| formula | symmetry | case | observed | functional | remark | result |
|---|---|---|---|---|---|---|
| hexagonal magnesium yttrium gold silicide Mg3Y3AuSi2 | #189 | - | - | HSE06 hybrid DFT | - | computed bandgap energy 0.00 eV |
| trigonal Sn6STe5 | #164 | - | - | r2SCAN meta-GGA | - | lowest optical phonon frequency at Γ (imaginary shown as negative) -66.66 cm⁻¹ |
| orthorhombic magnesium silicide MgSi | #62 | - | - | DFT (PBEsol) | - | average volume per atom 18.7 Å³/atom |
| BaMgBiH | P4/nmm | - | - | vdW-DF3-opt1 | - | average volume per atom 25.5 Å³/atom |
| hexagonal SrHgSn intermetallic | #186 | uniaxially strained by -2% along [0001] | - | r2SCAN meta-GGA | without LO-TO splitting | highest Γ-point phonon frequency 140 cm⁻¹ |
| orthorhombic Ti2S3Te | #31 | - | - | rVV10 | - | enthalpy of formation -1.25 eV atom⁻¹ |
| tetragonal TaCuAg intermetallic | #129 | - | - | r2SCAN-L | - | electronic density of states near the Fermi level (within about 0.2 eV) 0.464 states/eV per atom |
| trigonal Ni2In3 intermetallic | #164 | - | volume 17.65 Å³/atom (diffraction) | r2SCAN meta-GGA | - | average volume per atom 17.6 Å³/atom |
| monoclinic Sc4Te5Se | #5 | - | - | HSE06 hybrid DFT | - | alloy formation enthalpy from the R-3c parent compounds Sc2Se3 and Sc2Te3 13.54 meV/atom |
| monoclinic BiSbAlS4Br | #8 | -1.6% (001) biaxial strain | - | MACE-MPA-0+D3(BJ) (machine-learned potential) | - | average volume per atom 23.1 Å³/atom |
| monoclinic W3RuCN | #5 | - | - | r2SCAN meta-GGA | - | computed bandgap energy 0.00 eV |
| trigonal Be4Zn4S7Se | #156 | - | - | DD-RSH-CAM | - | computed bandgap energy 4.45 eV |
| rhombohedral tantalum vanadium molybdenum oxide TaV2MoO6 | #146 | at p = 5 GPa | - | WC | doubtful: the gap is so narrow that the bands may be crossed or inverted | computed bandgap energy 0.09 eV |
| BaMgCu2P2 | P-3m1 | - | - | PET-OMat-S (machine-learned potential) | without LO-TO splitting | highest Γ-point phonon frequency 257 cm⁻¹ |
| rhombohedral lithium strontium antimonide Li4SrSb2 | #166 | - | - | PET-MAD-S 1.6 (machine-learned potential) | - | elastic constant C44 19.05 GPa; Poisson's ratio (Voigt–Reuss–Hill average) 0.169; longitudinal wave speed c_L in a polycrystal 4.199 km/s; speed of sound (shear waves, polycrystal) 2.651 km/s; elastic Debye temperature θ_D 304.4 K |
| orthorhombic scandium nickel germanide Sc2Ni2Ge | #71 | +2% (010) biaxial strain | - | DFT (PBEsol) | - | average volume per atom 15.7 Å³/atom |
| trigonal Ta2Ru3C2N3 | #156 | - | - | HSE06 hybrid DFT | - | computed bandgap energy 0.00 eV |
| trigonal NbVW intermetallic | #164 | - | - | PET-MAD-S 1.6 (machine-learned potential) | - | enthalpy of formation -0.04 eV atom⁻¹ |
| cubic Pd2GeSi | #225 | - | - | WC | - | electronic density of states near the Fermi level (within about 0.2 eV) 0.413 states/eV per atom; mean Fermi speed 8.269 10⁵ m/s |
| tetragonal silver cadmium selenide Ag2CdSe4 | #88 | - | - | r2SCAN meta-GGA | doubtful: the cell's symmetry or starting geometry may have kept it from a lower structure; without LO-TO splitting | highest Γ-point phonon frequency 241 cm⁻¹ |
| rhombohedral barium hafnium sulfide BaHfS3 | #167 | - | - | r2SCAN meta-GGA | - | effective mass of electrons 0.33 m_e |
| rhombohedral Sn3Ge2SiN8 | #160 | at p = 1.5 GPa | - | r2SCAN meta-GGA | - | lattice parameter a 6.043 Å; unit-cell parameter c 14.77 Å; density 6.840 g cm⁻³; mean NN distance 1.924 Å; minimum distance from N to its nearest neighbors 1.779 Å; maximum distance from N to its first-shell neighbors 2.139 Å |
| orthorhombic Sr2IrRuFe2Sn4 | #21 | cell parameters taken from Sr2IrRuFe2Ge4 | - | r2SCAN meta-GGA | - | electronic density of states near the Fermi level (within about 0.2 eV) 0.538 states/eV per atom; spin polarization around the Fermi energy -8.25 %; maximum spin magnetic moment on a single atom 2.681 μ_B |
| Sc5Au | C2/m | - | - | r2SCAN meta-GGA | - | average volume per atom 23.0 Å³/atom |